Calculated properties

Formula, Space group, System, Functional, Remark, Highest zone-center phonon [cm-1], measured
Sn3GeSe4, Pm, "-2.25% uniaxial strain along [010], other dimensions held", r²SCAN+rVV10, without LO-TO splitting, 212, -
BeHg3S4, I-42m, -, PET-OMat-S (machine-learned potential), without LO-TO splitting, 475, -
yttrium iron gallium carbide YFe2Ga2C, P4/mmm, -3% biaxial strain in the (001) plane, DFT (PBEsol), without LO-TO splitting, 676, -
calcium tin oxide (CaSnO3), R3c, -, DFT (PBEsol), without LO-TO splitting, 697, -
La2Pd2PNO2, P4mm, -, SevenNet-0 (machine-learned potential), doubtful: it relaxed to a cell whose proportions differ from the given one's by over 8%; without LO-TO splitting, 456, -
VTiCN, R3m, at 7.5 GPa, DFT (PBEsol), without LO-TO splitting, 737, -
Pb3SeTe2, P-3m1, -, r2SCAN meta-GGA, without LO-TO splitting, 131, -
SrBeSi2As4, I-4, -, PET-MAD-S 1.6 (machine-learned potential), without LO-TO splitting, 408, -
Nb6C2ON3, Cm, -, DFT (PBEsol), without LO-TO splitting, 727, -
RbYSTe, R3m, -, HISS, without LO-TO splitting, 245, -
Cu4Fe2SiGeS8, Pm, -, DFT (PBEsol), without LO-TO splitting, 482, -
Hg4Zn2S3Se3, P3m1, "-2.25% biaxial strain in the (0001) plane, other dimensions held", DFT (PBEsol), without LO-TO splitting, 334, -
CoSi, Pnma, +1% uniaxial strain along [010], DFT (PBEsol), without LO-TO splitting, 463, "unstrained CoSi (B20 cubic, P213): highest zone-centre phonon 423.4 cm⁻¹ (single crystal, 40 K, inelastic neutron scattering)"
PtCuSbS2, Cmc21, -, DFT (PBEsol), without LO-TO splitting, 341, -
Sr-Ti-Pt compound SrTi2Pt2, I4/mmm, -, PET-OMat-S (machine-learned potential), without LO-TO splitting, 274, -
V-Mo-Au compound V3Mo3Au2, R32, on the lattice of V3Mo3Ni2, PET-OMat-S (machine-learned potential), without LO-TO splitting, 337, -
Ti4Fe, I4/m, at 3 GPa, DFT (PBEsol), without LO-TO splitting, 293, -
arsenic(III) selenide (As2Se3), C2/m, -, r²SCAN+D3(BJ), without LO-TO splitting, 252, -
Ir-Zn-Al compound Ir2ZnAl, P4/mmm, -, HSE06 hybrid DFT, without LO-TO splitting, 372, -
W-Ag compound W5Ag, Cmmm, "+2% biaxial strain in the (001) plane, other dimensions held", HSE06 hybrid DFT, without LO-TO splitting, 198, -
Ti-Au compound Ti3Au, P4/mmm, +2% biaxial strain in the (001) plane, DFT (PBEsol), without LO-TO splitting, 296, -
Ba2Cu, I4/mmm, on the lattice of Ba2Ag, r2SCAN meta-GGA, without LO-TO splitting, 92, -
titanium gallium carbide Ti6Ga2C, P4/mmm, +1% uniaxial strain along [001], r2SCAN meta-GGA, without LO-TO splitting, 711, -
CoIrAg, I4mm, on the lattice of CoNiAg, r2SCAN meta-GGA, without LO-TO splitting, 288, -